Simulation summary

When InAlO₃ (P6₃/mmc) is calculated with GGA-PBEsol, the atomic volume is 11 A^3/atom. We ran GGA-PBEsol on Ag₂CuIn (P3m1) (at 4 GPa) and found that its atomic volume is 17 A^3/atom. We ran PET-OMat-S (machine-learned potential) on LiAgV₂O₄ (P2/m) and found that its atomic volume is 12 A^3/atom. We ran GGA-PBEsol on perovskite-type rubidium niobate (Amm2) and found that its atomic volume is 13 A^3/atom. When it is measured, the volume is 13.63 Å³/atom (300 K, diffraction). We ran GGA-PBE on K2TaNbO6 (R3m) (-2.25% biaxial strain in the (0001) plane) and found that its atomic volume is 13 A^3/atom. When Hf3N4 (I-43d) (+1.6% biaxial strain in the (001) plane) is calculated with GGA-PBEsol, the atomic volume is 15 A^3/atom. When ordered Hf₀.₅Ti₀.₅O₂ (P4̄m2) (at 3 GPa) is calculated with GGA-PBEsol, the atomic volume is 10 A^3/atom. When TaHfW₂N₄ (Cm) is calculated with r²SCAN, the atomic volume is 11 A^3/atom. We ran PET-MAD-S 1.6+D3(BJ) (machine-learned potential) on MgS (P63mc) and found that its atomic volume is 22 A^3/atom. Measurements on MgS (Fm-3m) find a volume of 17.61 Å³/atom (diffraction). When Pb₂NBr (R3̄m) is calculated with LDA, the atomic volume is 22 A^3/atom. We ran GGA-PBEsol on CuInC₂O₆ (R3̄) (at 3 GPa) and found that its atomic volume is 10 A^3/atom. When CuInNCl (R3m) is calculated with PBE+D3(BJ), the atomic volume is 15 A^3/atom.